First-principles data

| Formula | Symmetry | System | experiment | Method | Remark | Result |
|---|---|---|---|---|---|---|
| SnGeSSe<sub>3</sub> | No. 11 | Br-for-S substitution (Br<sub>S</sub>), 1 in 4 | - | r2SCAN+D3(BJ)-ATM | - | calculated largest gap near E<sub>F</sub> 0.460 eV; calculated energy gap between occupied and unoccupied states 0.000 eV |
| baddeleyite (ZrO<sub>2</sub>) | - | - | band gap = 5.5 eV | SOGGA | - | calculated largest gap near E<sub>F</sub> 3.584 eV; calculated energy gap between occupied and unoccupied states 3.584 eV |
| CuC<sub>2</sub>N<sub>3</sub> | No. 63 | Ir-for-Cu substitution (Ir<sub>Cu</sub>), 25% Ir | - | HISS | - | calculated largest gap near E<sub>F</sub> 1.421 eV; calculated energy gap between occupied and unoccupied states 1.421 eV |
| Sr2V2O7 | P-1 | neutral Sr interstitial, 44-atom cell | - | DD-RSH-CAM | - | calculated largest gap near E<sub>F</sub> 5.334 eV; calculated energy gap between occupied and unoccupied states 5.334 eV; total spin magnetic moment of the cell 2 Bohr magnetons; largest local magnetic moment (spin contribution) 0.818 Bohr magnetons |
| W<sub>2</sub>STe<sub>3</sub> | No. 31 | - | - | DFT-HSE06 | - | calculated largest gap near E<sub>F</sub> 0.978 eV; calculated energy gap between occupied and unoccupied states 0.978 eV |
| antifluorite Mg<sub>2</sub>Si | - | Sn-for-Si substitution (Sn<sub>Si</sub>), 1 in 16 | undoped Mg2Si (cubic, Fm-3m): band gap = 0.77 eV | DFT-HSE06 | - | calculated largest gap near E<sub>F</sub> 0.492 eV; calculated energy gap between occupied and unoccupied states 0.492 eV |
| Cd2Hg3ZnS6 | P3m1 | neutral Cd-on-Zn antisite, 48-atom cell | - | DD-r2SCANH | - | calculated largest gap near E<sub>F</sub> 1.326 eV; calculated energy gap between occupied and unoccupied states 1.326 eV |
| CoThSb | No. 216 | neutral Th-site vacancy (V<sub>Th</sub>), 48-atom cell | - | DFT-HSE06 | doubtful | calculated largest gap near E<sub>F</sub> 0.476 eV |
| SnGe<sub>2</sub>SiSe<sub>8</sub> | No. 81 | - | - | TM | - | calculated largest gap near E<sub>F</sub> 1.974 eV; calculated energy gap between occupied and unoccupied states 1.974 eV |
| akimotoite (MgSiO<sub>3</sub>) | - | Ir-for-Si substitution (Ir<sub>Si</sub>), 1 in 14 | undoped MgSiO3 (enstatite, Pbca): band gap = 8.8 eV (300 K, normal-incidence specular reflectance) | BLYP | - | calculated largest gap near E<sub>F</sub> 3.467 eV; calculated energy gap between occupied and unoccupied states 0.000 eV |
| delafossite CuInO2 | R-3m | Al substituting for In, 1 in 7 | - | rSCAN | - | calculated largest gap near E<sub>F</sub> 0.833 eV; calculated energy gap between occupied and unoccupied states 0.833 eV |
| TiBaO<sub>3</sub> | No. 12 | neutral H interstitial defect (H<sub>i</sub>), 30-atom cell | TiBaO3 (P4mm): band gap = 3.3 eV (n-type) | DFT-r2SCAN | - | calculated largest gap near E<sub>F</sub> 3.655 eV; calculated energy gap between occupied and unoccupied states 0.496 eV |
| Gd<sub>2</sub>Si<sub>2</sub>O<sub>7</sub> | No. 14 | neutral O-site vacancy (V<sub>O</sub>) (site 3 of 4), 44-atom cell | - | DFT-HSE06 | - | calculated largest gap near E<sub>F</sub> 3.881 eV; calculated energy gap between occupied and unoccupied states 3.881 eV; total spin magnetic moment of the cell 56 Bohr magnetons; largest local magnetic moment (spin contribution) 6.929 Bohr magnetons |
| orthorhombic BiGaIr₂Nb₂ | Fdd2, no. 43 | Pd_Ir defect, 1 in 8 | - | DFT-PBEsol | - | calculated largest gap near E<sub>F</sub> 0.470 eV; calculated energy gap between occupied and unoccupied states 0.000 eV |
| Hg3Zn5S5Se3 | P3m1 | - | - | DFT-HSE06 | - | calculated largest gap near E<sub>F</sub> 0.767 eV; calculated energy gap between occupied and unoccupied states 0.767 eV |
| TiO<sub>2</sub>-II | - | - | TiO2 (Pbcn): band gap = 3.18 eV (powder, nanostructure, valence-loss EELS and UV-VIS diffuse reflectance) | GFN1-xTB (tight binding) | - | calculated largest gap near E<sub>F</sub> 2.035 eV; calculated energy gap between occupied and unoccupied states 2.035 eV |
| GeSi<sub>11</sub> | No. 21 | - | - | r2SCAN0 | - | calculated largest gap near E<sub>F</sub> 1.828 eV; calculated energy gap between occupied and unoccupied states 1.828 eV |
| Re<sub>2</sub>K<sub>4</sub>OCl<sub>10</sub> | No. 69 | Tc-for-Re substitution (Tc<sub>Re</sub>), 1 in 4 | - | DFT-PBEsol | not the ground state; doubtful: the cells may be in different spin or electronic states, so their differences needn't come from the stated change | calculated largest gap near E<sub>F</sub> 0.364 eV |
| AgLaSeTe | No. 14 | S-for-Te substitution (S<sub>Te</sub>), 1 in 8 | - | r2SCAN0 | - | calculated largest gap near E<sub>F</sub> 2.257 eV; calculated energy gap between occupied and unoccupied states 2.257 eV |
| Ge<sub>6</sub>SSe<sub>4</sub>Te | No. 1 | neutral Ge-site vacancy (V<sub>Ge</sub>) (site 6 of 6), 24-atom cell | - | DFT-r2SCAN | doubtful: it relaxed to a cell whose proportions differ from the given one's by over 8% | calculated largest gap near E<sub>F</sub> 0.581 eV; calculated energy gap between occupied and unoccupied states 0.000 eV |
| chalcopyrite CdGeP2 | I-42d | - | band gap = 1.8 eV (chalcopyrite, 298 K) | DFT (LDA) | - | calculated largest gap near E<sub>F</sub> 0.922 eV; calculated energy gap between occupied and unoccupied states 0.922 eV |
| TiSi<sub>3</sub>O<sub>8</sub> | No. 47 | neutral Si-site vacancy (V<sub>Si</sub>) (site 1 of 3), 36-atom cell | - | DFT-HSE06 | - | calculated largest gap near E<sub>F</sub> 1.786 eV; calculated energy gap between occupied and unoccupied states 1.025 eV; total spin magnetic moment of the cell 4 Bohr magnetons; largest local magnetic moment (spin contribution) 0.650 Bohr magnetons |
| 3R-InAgO<sub>2</sub> | - | - | band gap = 2.0 eV | DFT-HSE06 | - | calculated largest gap near E<sub>F</sub> 1.630 eV; calculated energy gap between occupied and unoccupied states 1.630 eV |
| NiAgSO<sub>4</sub>F | No. 2 | - | - | DSH | - | calculated largest gap near E<sub>F</sub> 6.211 eV; calculated energy gap between occupied and unoccupied states 6.211 eV; largest local magnetic moment (spin contribution) 1.854 Bohr magnetons |
| Ba3Sr3As4P2 | P-62m | - | - | DFT-HSE06 | - | calculated largest gap near E<sub>F</sub> 0.971 eV; calculated energy gap between occupied and unoccupied states 0.971 eV |
| Ca<sub>2</sub>NH | No. 227 | neutral H self-interstitial (H<sub>i</sub>), 32-atom cell | - | PBEsol0 | doubtful: the k-mesh, or the interpolation on it, may be too coarse | calculated largest gap near E<sub>F</sub> 2.443 eV |
| Al<sub>2</sub>Ca<sub>2</sub>O<sub>5</sub> | No. 46 | Ta-for-Al substitution (Ta<sub>Al</sub>) (4-fold site), 1 in 8 | - | DFT-HSE06 | doubtful | calculated largest gap near E<sub>F</sub> 2.627 eV |
| RhLiNa<sub>2</sub>Cl<sub>6</sub> | No. 146 | neutral Rh self-interstitial (Rh<sub>i</sub>), 30-atom cell | - | DFT-HSE06 | - | calculated largest gap near E<sub>F</sub> 1.713 eV; calculated energy gap between occupied and unoccupied states 1.713 eV; total spin magnetic moment of the cell 1 Bohr magnetons; largest local magnetic moment (spin contribution) 1.583 Bohr magnetons |
| Cs4Sb2O5 | Cm | neutral Sb vacancy (site 2 of 2), 44-atom cell | - | DFT-HSE06 | doubtful | calculated largest gap near E<sub>F</sub> 1.643 eV |
| ZrGeSSe<sub>3</sub> | No. 36 | - | - | HISS | - | calculated largest gap near E<sub>F</sub> 1.577 eV; calculated energy gap between occupied and unoccupied states 1.577 eV |
| NbGaO<sub>4</sub> | No. 12 | Al-for-Ga substitution (Al<sub>Ga</sub>), 1 in 6 | - | SOGGA | - | calculated largest gap near E<sub>F</sub> 3.574 eV; calculated energy gap between occupied and unoccupied states 3.574 eV |
| IrAgCs<sub>2</sub>Cl<sub>6</sub> | No. 225 | - | - | DFT-HSE06 | - | calculated largest gap near E<sub>F</sub> 2.195 eV; calculated energy gap between occupied and unoccupied states 2.195 eV |